Calculated properties

- C18H16N2O4 (P-1), at a pressure of 3 GPa: PBEsol+D3(BJ) (remark: doubtful) effective mass of electrons 2.61 m0
- MoCo2Pt (I4/mmm), at a pressure of 5 GPa: WC magnetic moment 0.00 μB/atom
- KGaTe2 (I-42d): evGW0@r2SCAN calculated energy band gap 2.73 eV
- LaTaO4 (Cmc21), -3% uniaxial strain along [100]: DFT (r2SCAN) hole conductivity effective mass (directional harmonic mean) 2.248 m0, energy difference ΔE with respect to the unstrained lattice 12.54 meV/atom, uniaxial stress (tension positive) -9.275 GPa
- GeC (P3m1): DFT (r2SCAN) D(E) averaged from about 0.2 eV below to about 0.2 eV above E_F 0.181 states/eV per atom
- V3Rh (Pm-3n): optB86b-vdW (remark: doubtful) D(E) averaged from about 0.2 eV below to about 0.2 eV above E_F 0.841 states/eV per atom
- Fe2S3N (C2/m), C2/m ordering, 50% unlike pairs: AM05 (remark: doubtful: it includes the strain energy of another functional's geometry) energy per atom referenced to the Pm atomic arrangement -43.41 meV/atom
- Ta3Co2Ga3 (P-62m): PET-OMat-S (machine-learned potential) (remark: without LO-TO splitting) ω_max(Γ) 251 cm⁻¹
- LiBrF6 (R-3m): DFT (r2SCAN) hole conductivity effective mass (directional harmonic mean) 3.726 m0
- MgSn5Te6 (C2/m): DFT (r2SCAN) hole conductivity effective mass (directional harmonic mean) 0.102 m0
- TaW5Re (Fmm2): DFT (LDA) (remark: doubtful: it includes the strain energy of another functional's geometry) heat of formation 0.02 eV/atom
- CuNbO3 (C2/m), ε_[100] = +1.5%, uniaxial: DD-r2SCANH calculated energy band gap 2.55 eV; vs experimental value: unstrained CuNbO3 (C2/m): band gap = 1.89 eV (powder, diffuse reflectance)
- S (I4/mmm): HSE06+D3(BJ) lowest zone-center optical phonon frequency (negative if imaginary) 204.6 cm⁻¹
- ZrSi3C4 (Amm2): MACE-MPA-0 (machine-learned potential) volume per atom 11.9 Å3/atom
- N (Cmcm), at a pressure of 3 GPa: GW (G0W0 from HSE06) calculated lowest direct band-gap energy E_dir 12.95 eV; vs experimental value: N2 (Pa-3): optical gap = 8.5 eV (film, 6 K, VUV absorption)
- Fe7Pt2Co5 (P4/mmm): DFT-PBEsol magnetic moment 2.02 μB/atom